Simulation summary

Task: estimate the PBE+U result for cubic perovskite SrFeO3 (Pm-3m).
Answer: volume 12.0 Å³/atom

In experiments on ZrO2 (P42/nmc), the volume is 11.13 Å³/atom (diffraction).
Q: What does PET-OMAD-S (machine-learned potential) give for the zirconium oxide ZrO₂ (P4₂/nmc)?
A: The volume is 11.1 Å³/atom.

When ZrAs (P63/mmc) is measured, the volume is 20.16 Å³/atom (diffraction).
Task: estimate the PBEsol result for the zirconium arsenide ZrAs (Fm3̄m).
Answer: volume 19.7 Å³/atom

Experiment gives unstrained YVO3 (Pnma) a volume of 11.14 Å³/atom (diffraction).
Q: What does CHGNet 0.3.0 (machine-learned potential) give for the yttrium vanadium oxide YVO₃ (Imma) (+1% uniaxial strain along [010])?
A: The volume is 11.9 Å³/atom.

Task: estimate the PBEsol result for SiGe5N8 (Pm) (+1.5% biaxial strain in the (001) plane).
Answer: volume 12.2 Å³/atom

Measurements on O2Si (P3121) find a volume of 12.62 Å³/atom (diffraction).
Q: What does PBEsol give for O₂Si (Ama2)?
A: The volume is 15.5 Å³/atom.

Q: What does rev-vdW-DF2 give for HfZrCN (P2/m) (-0.5% uniaxial strain along [001])?
A: The volume is 12.2 Å³/atom.

Q: What does Stillinger-Weber (force field) give for ordered CdS₀.₅Se₀.₅ (Pmn2₁)?
A: The volume is 26.2 Å³/atom.

Experimentally, unstrained InP (F-43m) has a volume of 25.03 Å³/atom (diffraction).
Q: What does Vashishta (force field) give for wurtzite InP (-1.6% uniaxial strain along [1-100])?
A: The volume is 25.7 Å³/atom.

Task: estimate the PET-OMAD-S+D3(BJ) (machine-learned potential) result for Al2SeS (R3m).
Answer: volume 21.8 Å³/atom

Task: estimate the PBE result for Al₃As₅Ga₃N (Pmm2).
Answer: volume 21.3 Å³/atom

As measured, Sr2Co2O5 (Ima2) has a volume of 13.36 Å³/atom (diffraction).
Task: estimate the PBE result for the strontium cobalt oxide Sr₂Co₂O₅ (P4/mmm).
Answer: volume 12.5 Å³/atom

Experiment gives La4Rh3 (I-43d) a volume of 25.70 Å³/atom (diffraction).
Task: estimate the r2SCAN result for La₄Rh₃ intermetallic (I4̄3d).
Answer: volume 25.9 Å³/atom

Q: What does BLYP give for LiNiP (P4/nmm)?
A: The volume is 14.4 Å³/atom.

Task: estimate the PET-OMat-S+D3(BJ) (machine-learned potential) result for In2SbI (P63mc).
Answer: volume 40.0 Å³/atom

Q: What does PBEsol give for ordered HgS₀.₅Te₀.₅ (R3m)?
A: The volume is 29.9 Å³/atom.

Task: estimate the r2SCAN result for the zirconium titanium platinum silicide ZrTi₆PtSi₈ (Pm) (+2.25% uniaxial strain along [001]).
Answer: volume 15.3 Å³/atom

Q: What does r2SCAN+rVV10 give for CdHgSSe (Pmm2)?
A: The volume is 27.1 Å³/atom.

Task: estimate the revPBE result for HgSSeZn (Pmm2) (-3% biaxial strain in the (001) plane).
Answer: volume 25.2 Å³/atom

Q: What does PBEsol give for Li4CoAuIn2 (R3m)?
A: The volume is 15.4 Å³/atom.

In experiments on unstrained NaMgAs (P4/nmm), the volume is 23.18 Å³/atom (diffraction).
Q: What does SevenNet-0+D3(BJ) (machine-learned potential) give for the sodium magnesium arsenide NaMgAs (P4/nmm) (+1.2% biaxial strain in the (001) plane)?
A: The volume is 22.2 Å³/atom.

Q: What does SevenNet-0 (machine-learned potential) give for the yttrium scandium nitride YScN₂ (C2/m) (+0.8% uniaxial strain along [100])?
A: The volume is 13.3 Å³/atom.

Q: What does LDA give for the zirconium tantalum carbide ZrTaC₂ (P4/mmm)?
A: The volume is 11.5 Å³/atom.

Q: What does vdW-DF give for AsGaInP (R3m)?
A: The volume is 26.8 Å³/atom.